DFT results

* NaSe (Cmce): GGA-PBEsol bulk modulus 22 GPa
* CdHg₂Zn₂S₅ (R3m): r²SCAN volume 23.2 Å³/atom
* MoTe₂, freestanding sheet: HSE calculated band gap 0.00 eV
* VFe₄AlSi₂ (R3̄m), ordering with R3̄m symmetry, 50% of pairs unlike: r²SCAN density of states within about 0.4 eV of the Fermi level 0.412 states/eV per atom, energy relative to the R-3m order with 100% unlike pairs 54.45 meV/atom
* FePdS₂ (P6̄m2), -2% [0001] uniaxial strain: MACE-MPA-0 (machine-learned potential) energy relative to the unstrained cell 4.898 meV/atom, uniaxial stress, positive in tension -5.104 GPa
* Al₆N₂P₃As (P3m1): r²SCAN volume 17.2 Å³/atom
* CoPd₅ (Amm2): PET-OMat-S (machine-learned potential) shear modulus (Hill average) 43.91 GPa, Young's modulus (Hill average) 120.6 GPa, Poisson's ratio (Hill average) 0.373, longitudinal speed of sound in a polycrystal 4.426 km/s, transverse speed of sound in a polycrystal 1.991 km/s, elastic Debye temperature 272.5 K
* MgFePd₆ (P4/mmm), under biaxial strain of +2% in the (001) plane, other dimensions fixed: MVS net moment 0.57 μB/atom
* B2 RuSi: HSE (remark: doubtful: it includes the strain energy of another functional's geometry) energy relative to the P4/nmm structure -206.6 meV/atom
* ZrPt₆Cu (P4/mmm), at p = 4 GPa: GGA-PBEsol reflectance at 589 nm 60.01 %, refractive index at 589 nm 4.547, extinction coefficient at 589 nm 3.836, refractive index at 193 nm 1.349, extinction coefficient at 193 nm 1.862
* Sr2PbO4 (I4/mmm): B3PW91 calculated smallest direct gap 3.379 eV; vs measured: Sr2PbO4 (orthorhombic Pbam): band gap 1.75 eV (powder, 300 K, UV-Vis diffuse reflectance)
* Mg₂Pd₅P₂ (P4/mmm): HSE energy of formation -0.82 eV/atom